formula  space group  case  method  result  experiment
SrRhBr6  R-3m  -  PBEsol  elastic constant C44 11.44 GPa; largest spin moment on one atom 0.466 μB  -
Al$_2$As$_3$Ga$_4$P$_3$  P3m1, trigonal  -  PET-OMAD-S (machine-learned potential)  elastic constant C44 35.18 GPa; Poisson's ratio (Hill average) 0.267; Vickers hardness (empirical estimate) 6.038 GPa; longitudinal speed of sound in a polycrystal 5.477 km/s; transverse speed of sound in a polycrystal 3.088 km/s; elastic Debye temperature 368.0 K  -
Fe$_3$Mn$_8$Nb  P3m1, trigonal  -  SevenNet-l3i5 (machine-learned potential)  elastic constant C44 73.50 GPa; Poisson's ratio (Hill average) 0.340; longitudinal speed of sound in a polycrystal 6.552 km/s; transverse speed of sound in a polycrystal 3.229 km/s; elastic Debye temperature 474.4 K  -
Hf$_3$N$_6$NbZr$_2$  P3m1, trigonal  -  PET-OMAD-S (machine-learned potential)  elastic constant C44 134.0 GPa; Poisson's ratio (Hill average) 0.256; longitudinal speed of sound in a polycrystal 6.354 km/s; transverse speed of sound in a polycrystal 3.640 km/s; elastic Debye temperature 536.3 K  -
θ-Al2Cu  I4/mcm  -  EAM (force field)  elastic constant C44 60.08 GPa; Poisson's ratio (Hill average) 0.319; longitudinal speed of sound in a polycrystal 6.863 km/s; transverse speed of sound in a polycrystal 3.540 km/s; elastic Debye temperature 481.5 K  Poisson's ratio = 0.34 (4.2 K, ultrasonic pulse-echo), Debye temperature = 402 K (single crystal, from elastic constants, pulse-echo-overlap elastic constants at 4.2 K)
Cu$_3$NbS$_4$  I-42m, tetragonal  with the lattice vectors of Cu$_3$NbSe$_4$  PET-OMAD-S (machine-learned potential)  elastic constant C44 27.91 GPa; Poisson's ratio (Hill average) 0.234; longitudinal speed of sound in a polycrystal 4.125 km/s; transverse speed of sound in a polycrystal 2.430 km/s; elastic Debye temperature 290.0 K  -
MnPt6Ni  P4/mmm  -  PET-OMat-S (machine-learned potential)  elastic constant C44 88.54 GPa; Poisson's ratio (Hill average) 0.339; longitudinal speed of sound in a polycrystal 4.000 km/s; transverse speed of sound in a polycrystal 1.975 km/s; elastic Debye temperature 268.7 K  -
MgScAlTe4  I-4  -  PET-OMAD-S (machine-learned potential)  elastic constant C44 12.21 GPa; Poisson's ratio (Hill average) 0.315; longitudinal speed of sound in a polycrystal 2.946 km/s; transverse speed of sound in a polycrystal 1.531 km/s; elastic Debye temperature 159.0 K  -